1. tetragonal Mg₄AuCu₃ (P4/mmm): MS0 theoretical band gap 0.0 eV
2. rhombohedral MgZn₄Se₃Te₂ (R3m), (0001) plane strained biaxially by +2%, remaining dimensions unchanged: RS-DDH+SOC theoretical band gap 1.3 eV
3. tetragonal CoNi₅ (P4/mmm), [110] axis strained uniaxially by +0.8%: PBEsol+DMFT theoretical band gap 0.0 eV
4. monoclinic Cs₂KRbAu₂P₂ (Pm), P = 4 GPa: evGW@r2SCAN theoretical band gap 1.6 eV
5. monoclinic Pb₃CdTe₄ (C2/m): mBJ theoretical band gap 0.8 eV
6. gamma-molybdenum monocarbide (P6̄m2), under biaxial strain of +2% in the (0001) plane: DFT-LDA theoretical band gap 0.0 eV; vs expt.: unstrained MoC (phase not stated): band gap 0 eV (a metal, no gap)
7. A-type yttrium sesquioxide: sX-LDA theoretical band gap 5.5 eV; vs expt.: Y2O3 (cubic, Ia-3): band gap 5.6 eV
8. hexagonal ThTlInF₆ (P6̄), under biaxial strain of +1.5% in the (0001) plane: DFT (r2SCAN) theoretical band gap 2.8 eV
9. Zr3Hf2TiGe2Si (Amm2): rMS-RPBEl theoretical band gap 0.0 eV
10. orthorhombic In₃Ga₂AlAs₆ (Pmm2), same cell size and shape as In₃Ga₂AlSb₆: hybrid DFT (HSE06) theoretical band gap 0.0 eV
11. RuW2C2N (Amm2): PBEsol+DMFT theoretical band gap 0.0 eV
12. tetragonal Y₃Fe₂Hg (P4/mmm): hybrid DFT (HSE06) (remark: not the ground state) theoretical band gap 0.0 eV
13. hexagonal RbZnP (P6₃/mmc), same cell size and shape as KZnP: DFT (PBEsol) theoretical band gap 0.8 eV
14. hexagonal Lu₄C₂SbAs (P6̄m2): hybrid DFT (HSE06) theoretical band gap 0.0 eV
15. tetragonal BaCuSeF (P4/nmm): hybrid DFT (HSE06) theoretical band gap 2.6 eV; vs expt.: optical gap 3.0 eV (at about 300 K)
16. LiZrRhSn (F-43m), -2.25% biaxial strain in the (001) plane, other dimensions held: TPSSh theoretical band gap 1.8 eV
17. orthorhombic MgZnS₂ (Pna2₁), under biaxial strain of +1% in the (001) plane: HISS theoretical band gap 4.5 eV
18. TiNiSi (P-62m): DFT (PBEsol) theoretical band gap 0.0 eV
19. rhombohedral Mg₂InSbO₆ (R3): DSH theoretical band gap 5.5 eV
20. rhombohedral In₂Al₃P₅ (R3m): GW (G0W0 from r2SCAN) theoretical band gap 2.1 eV
21. Gd3GaC (Pm-3m): hybrid DFT (HSE06) theoretical band gap 0.0 eV
22. Ba4SiGeS4Se4 (Pm), -1.5% uniaxial strain along [010]: hybrid DFT (HSE06) theoretical band gap 3.1 eV
23. NiAs-type ScTe (P63/mmc), +2% biaxial strain in the (11-20) plane, other dimensions held: DFT-LDA theoretical band gap 0.0 eV
24. LuMo5 (P4/mmm), +0.5% uniaxial strain along [100]: DFT (PBEsol) theoretical band gap 0.0 eV
25. TaRuAs (F-43m), +1.5% biaxial strain in the (111) plane: DFT (PBEsol) theoretical band gap 0.4 eV
26. Mg3YPd4 (P4/mmm): hybrid DFT (HSE06) theoretical band gap 0.0 eV
27. trigonal LiLuTe₂ (P3m1): DFT (r2SCAN) theoretical band gap 1.7 eV
28. ZnSnO3 (C2/m): rVV10 theoretical band gap 1.2 eV; vs expt.: ZnSnO3 (R-3): optical gap 3.7 eV (at an unstated temperature, by optical absorption)
29. tetragonal LiCu₂BiS₄ (I4̄2m), under biaxial strain of +1.5% in the (001) plane: DFT-LDA theoretical band gap 0.0 eV
30. B2 RuAl (Pm-3m), +0.75% biaxial strain in the (110) plane: hybrid DFT (HSE06) theoretical band gap 0.0 eV; vs expt.: unstrained RuAl (Pm-3m): band gap 0 eV (metallic, no gap)
31. orthorhombic Cd₂HgZnTe₃S (Pmm2): hybrid DFT (HSE06) theoretical band gap 0.9 eV
32. wurtzite gallium monophosphide (P6₃mc), (112̄0) plane strained biaxially by -2.25%, remaining dimensions unchanged: DD-RSH-CAM theoretical band gap 1.9 eV; vs expt.: GaP (P63mc): band gap 2.19 eV (nanostructure, film, 10 K, photoluminescence excitation)